Computed values

When a sheet of GeSb2Se4 is calculated with LDA (remark: doubtful: it includes the strain energy of another functional's geometry), the formation energy is -0.18 eV/atom.
We ran r²SCAN on WO2 [Pnma] and found that its formation energy is -1.84 eV/atom. As measured, WO2 (P21/c) has a formation enthalpy of -570 kJ/mol (298 K).
When BaSrZn4Bi4 [P4/mmm] (1 + 1 superlattice) is calculated with PBEsol, the formation energy is -0.35 eV/atom.
When Nb4Pt intermetallic [R-3m] is calculated with PET-MAD-S 1.6 (machine-learned potential), the formation energy is -0.21 eV/atom.
When Li2RbSeTeTl [Pm] (SL with (m, n) = (4, 4)) is calculated with r²SCAN (remark: doubtful: it includes the strain energy of another functional's geometry), the formation energy is -1.07 eV/atom.
When ZrSnSi2O8 [I-4] (1 + 1 superlattice) is calculated with SCAN (remark: doubtful: it includes the strain energy of another functional's geometry), the formation energy is -2.88 eV/atom.
We ran r²SCAN on NiIn2 [I4/mcm] and found that its formation energy is -0.15 eV/atom.
We ran RPA@r²SCAN on Pt2Al intermetallic [I4/mmm] and found that its formation energy is -0.85 eV/atom. When Pt2Al (Pmma) is measured, the formation enthalpy is -264 kJ/mol, or -0.9121 eV/atom (quoted from the de Boer 1988 and Pretorius 1991 compilations).
We ran r²SCAN on Cu3Ru3Ir2 intermetallic [P-3m1] (SL with (m, n) = (2, 2)) and found that its formation energy is 0.10 eV/atom.
We ran HSE06 on Sr4CuAuBi2 intermetallic [P4/nmm] (SL with (m, n) = (2, 2)) and found that its formation energy is -0.74 eV/atom.
When AlBGa2P3Sb [P3m1] (SL with (m, n) = (2, 2)) is calculated with HSE06 (remark: doubtful: it includes the strain energy of another functional's geometry), the formation energy is -0.13 eV/atom.
We ran r²SCAN on LiMgIr4Sn4 [Pmm2] (1 + 1 superlattice) and found that its formation energy is -0.34 eV/atom.
When HgIn4SSeTe [P2/m] (SL with (m, n) = (3, 3)) is calculated with PET-MAD-S 1.6 (machine-learned potential), the formation energy is -0.38 eV/atom.
We ran revTPSS on RuB2 [Pmmn] (remark: doubtful: it includes the strain energy of another functional's geometry) and found that its formation energy is -0.31 eV/atom.
When Fe3Ir4Cu [P4/mmm] is calculated with LDA (remark: not the ground state; doubtful: it includes the strain energy of another functional's geometry), the formation energy is 0.01 eV/atom.
We ran MACE-MPA-0+D3(BJ) (machine-learned potential) on B1 strontium oxide and found that its formation energy is -3.00 eV/atom. As measured, SrO (Fm-3m) has a formation enthalpy of -592 kJ/mol (NaCl type, 298 K).